First-principles data

- SnSSe, two-dimensional (2D) nanosheet, -1.6% in-plane biaxial strain: PET-MAD-S 1.6 (machine-learned potential) (remark: without LO-TO splitting) top zone-centre optical mode 342 cm⁻¹
- skutterudite rhodium triantimonide, +2.4% equibiaxial strain in (001): LDA ρ 7.715 g/cm³, average nearest-neighbor distance ⟨dNN⟩ 2.615 angstrom, shortest Sb–neighbor distance in the first coordination shell 2.592 angstrom, first-shell Sb bond distance (max.) 3.016 angstrom, εzz (z normal to the (001) plane) -1.278 % [experiment: unstrained RhSb3 (skutterudite, Im-3): density 7.9 g/cm³ (298 K, X-ray density)]
- SnGeO4 (Cmmm): PBEsol+U B0 218 GPa
- InGa3AlAs5 (Imm2), Imm2-type order, 20% pairs of dissimilar atoms: LDA (remark: doubtful: it includes the strain energy of another functional's geometry) E_rel (reference: Imm2 ordering, 40% unlike pairs) -2.199 meV per atom
- IrRh2Sn (I4/mmm), [001] axis strained uniaxially by +1.2%: GGA-PBEsol DOS near EF (about ±0.2 eV) 1.178 states/eV per atom, ⟨vF⟩ 2.224 10⁵ m/s, energy relative to the unstrained structure 1.474 meV per atom, uniaxial stress (tension positive) 2.798 GPa
- wurtzite magnesium telluride, +0.5% equibiaxial strain in (0001): GGA-PBE εzz (z normal to the (0001) plane) -0.415 %
- Zr3SiO8 (R-3m): SevenNet-0 (machine-learned potential) ΔHf -3.04 eV/atom
- InGaNAs (R3m): GGA-PBE cell volume per atom 19.7 Å3/atom
- BaPbHf2O6 (Cm): GW (G0W0@PBE) calculated direct band gap 4.846 eV
- forsterite (magnesium orthosilicate), 6 GPa: AM05 calculated band gap 5.11 eV [experiment: Mg2SiO4 (forsterite, Pnma) at ambient pressure: optical gap 7.5 eV (single crystal, onset of absorption, possibly excitonic, band gap may be higher, optical transmission)]
- CrFeCoCu (F-43m): GGA-PBEsol ΔHf 0.34 eV/atom
- fluorite-type cobalt disilicide: r²SCAN+rVV10 cell volume per atom 12.5 Å3/atom [experiment: volume 12.87 Å³/atom (diffraction)]